First-principles data

Crystal, Symmetry, Case, Method, Remark, Result, observed
NiCr2Se4, Fd-3m, -, RPBE, doubtful, mean density of states in a window of roughly ±0.4 eV centred on EF 0.546 states/eV per atom; spin polarization near the Fermi level 59.12 %; maximum site-projected spin moment 2.696 μB, -
distorted 1T-NbTe₂, -, "(010) face, thickness t = 5.4 Å", PBE, -, surface formation energy 0.49 J/m^2, -
AsB₃BiSb, #156, "(112̄0) face, thickness t = 7.3 Å", PBE, doubtful: it includes the strain energy of another functional's geometry, surface formation energy 0.89 J/m^2, -
BaSnF4, P4/nmm, "sheet, 1 layer", RPBE+D3, -, ionization potential (IP) 5.47 eV, -
Ga2Te5, I4/m, -, PBEsol, -, unit-cell edge length a 7.874 angstrom; c lattice constant 6.811 angstrom; mass density 6.115 g/cm³; average distance from each atom to its closest neighbor 2.702 angstrom; average nearest-neighbor distance around Ga (CN = 4) 2.650 angstrom, "a = 7.913, c = 6.848 Å (X-ray diffraction), density 5.85 g/cm³ (tetragonal)"
tetradymite-type Sb₂SeTe₂, -, "2D sheet, N = 2 layers", HSE03, -, computed energy band gap 0.53 eV, "bulk Sb2SeTe2 (R-3m): band gap 0.34 eV (296 K, optical transmission)"
CHf₂N₂Nb, #25, "substitutional O on the N site (O_N) (site 3 of 4), doped with 25% oxygen", PBE, "doubtful: the average over energy may be far from the value at the Fermi level itself, and can even change the other way", mean density of states in a window of roughly ±0.4 eV centred on EF 0.319 states/eV per atom, -
WMoSe3Te, P3m1, "neutral W vacancy, 24-atom cell, from the pure elements", rev-vdW-DF2, -, defect formation energy 2.97 eV, -
Mo, Im-3m, "(111) surface, 7.3 Å film", revPBE, -, work function Φ 3.47 eV, "work function 4.3 eV (single crystal, (111) face, thermionic emission)"
Br₈CoZn₃, -, 2D sheet, PBEsol, -, magnetic moment 0.25 μB/atom, -
BaHfZn₂, #123, "(110) face, thickness t = 5.0 Å", PBE, -, work function Φ 2.81 eV, -
PtSe₄Sn, #74, -, PET-OMat-S (machine-learned potential), -, lowest optical phonon frequency at Γ (imaginary shown as negative) 53.61 cm⁻¹, -
GeSi₄Sn, #20, -, AM05, -, "directionally averaged hole effective mass (harmonic mean) 0.152 m_0; energy of mixing ΔE_mix (reference states: GeSi₂ and SnSi₂, both in space group I4̄m2) 6.066 meV per atom", -
HfTiN2, P4/mmm, "(110) surface, 6.5 Å film", r²SCAN, -, mean density of states in a window of roughly ±0.2 eV centred on EF 0.418 states/eV per atom, -
CuNiTi, #107, -, EAM (force field), doubtful: it relaxed to a cell whose proportions differ from the given one's by over 8%, volume per atom 13.5 Å³ per atom, -
SiC, P21, -, PBEsol, -, mean density of states in a window of roughly ±0.4 eV centred on EF 0.163 states/eV per atom, -
zinc-blende MgSe, F-43m, -, WC, -, directionally averaged hole effective mass (harmonic mean) 0.489 m_0, -
CHfNNb, #160, -, PBE, -, mean density of states in a window of roughly ±0.4 eV centred on EF 0.312 states/eV per atom, -
Mo₂W, #69, "(010) face, thickness t = 11.2 Å", PBEsol, -, work function Φ 4.68 eV, -
rhombohedral KNbO₃, -, "substitutional Mg on the K site (Mg_K), 1 out of 7", PET-OMat-S (machine-learned potential), -, substitution energy E_sub 0.45 eV, -
AlBe₂GaIr₄, #166, "neutral Be vacancy defect (Vac_Be), periodic cell with 32 atoms", r²SCAN, -, mean density of states in a window of roughly ±0.4 eV centred on EF 0.401 states/eV per atom, -
AlBi₂FeO₆, #146, -, revTPSS, -, maximum site-projected spin moment 3.987 μB, -
BiGeSbTe₄, #160, "2D sheet, layer count 1", HSE06@PBE, doubtful, conduction band minimum below the vacuum level 3.98 eV, -
CdS₄Zn₃, -, "thin (112̄0)-oriented layer, ~8 Å thick, indexed on the ordered crystal's axes, outermost S replaced by Te", PBE+D3, -, conduction band minimum below the vacuum level 3.60 eV, -